Computed values

3C-SiC (F-43m); DFT-PBEsol; shear modulus (Hill average) 187.1 GPa; Young's modulus (Hill average) 437.8 GPa; energy relative to the P63mc structure 0.92 meV/atom; Poisson's ratio (Hill average) 0.170; Vickers hardness (empirical estimate) 28.25 GPa; vs experimental value: shear modulus = 168 GPa (β, ZnS type), Young's modulus = 420 GPa (β), Poisson's ratio = 0.17 (3C, 298 K, isotropic aggregate average from single-crystal elastic constants), Vickers hardness = 2540 kgf/mm² (β, polycrystal, CVD, 1 kg load)
tetragonal ordered Ge$_{0.5}$Sn$_{0.5}$S$_{0.5}$Se$_{0.5}$ (P4/mmm, no. 123); DFT-PBE (remark: without LO-TO splitting); top optical phonon 138 cm-1
rock-salt VN; DFT-PBEsol; volume 8.5 Å³/atom; vs experimental value: volume = 8.82 Å³/atom (293 K, diffraction)
tetragonal Na$_5$Sr$_2$Bi$_3$ intermetallic (I4/mmm, no. 139); PET-OMat-S (machine-learned potential) (remark: without LO-TO splitting); top optical phonon 153 cm-1
Ba2ZnSb2 (Ibam), -0.5% biaxial strain in the (001) plane; DFT-PBEsol; lattice constant a 7.098 Å; lattice constant b 13.98 Å; lattice constant c 6.925 Å; density 5.642 g/cm³; mean distance to the nearest neighbour 2.977 Å; shortest distance from Zn to its first shell of neighbours 2.752 Å; vs experimental value: Ba2ZnSb2 (Ibam): a = 7.192, b = 14.133, c = 6.96 Å (200 K, diffraction, on the paper's own axes)
monoclinic aluminum telluride (Al$_2$Te$_3$) (Cc, no. 9); DFT-PBEsol; energy of formation -0.37 eV/atom; vs experimental value: Al2Te3 (phase not stated): formation enthalpy = -78 kcal/mol, or -0.676 eV/atom (298 K, combustion microbomb calorimetry)
Sr2TiMnO6 (Fm-3m); DFT (LDA); lattice constant a 7.588 Å; density 5.687 g/cm³; mean distance to the nearest neighbour 2.035 Å
orthorhombic PtAuCu$_2$Zn$_4$ intermetallic (Pmmm, no. 47); SevenNet-l3i5 (machine-learned potential) (remark: without LO-TO splitting); top optical phonon 197 cm-1
Sr2ZrVS6 (P-3m1); DFT-PBE; density 3.674 g/cm³; mean distance to the nearest neighbour 2.562 Å; lattice constant a 6.697 Å; lattice constant c 5.931 Å; mean distance from the V site to its 6 nearest neighbours 2.402 Å
monoclinic tin molybdenum selenide (SnMoSe$_4$) (P2$_1$/m, no. 11), shear strain of +1.5% between the [010] and [100] directions; PBE+D3(BJ); mean distance to the nearest neighbour 2.609 Å; shortest distance from Sn to its first shell of neighbours 2.657 Å; longest distance from Sn to its first shell of neighbours 2.679 Å
hexagonal Zr$_6$CoAl$_2$ intermetallic (P$\bar{6}$2m, no. 189), +3% [11$\bar{2}$0] uniaxial strain; PET-OMat-S (machine-learned potential); volume 20.5 Å³/atom
rhombohedral lead zinc sulfide (PbZnS$_2$) (R$\bar{3}$m, no. 166); PET-OMat-S (machine-learned potential); shear modulus (Hill average) 10.02 GPa; Young's modulus (Hill average) 28.54 GPa; elastic constant C11 76.59 GPa; elastic constant C12 60.02 GPa; elastic constant C13 46.59 GPa; elastic constant C33 110.0 GPa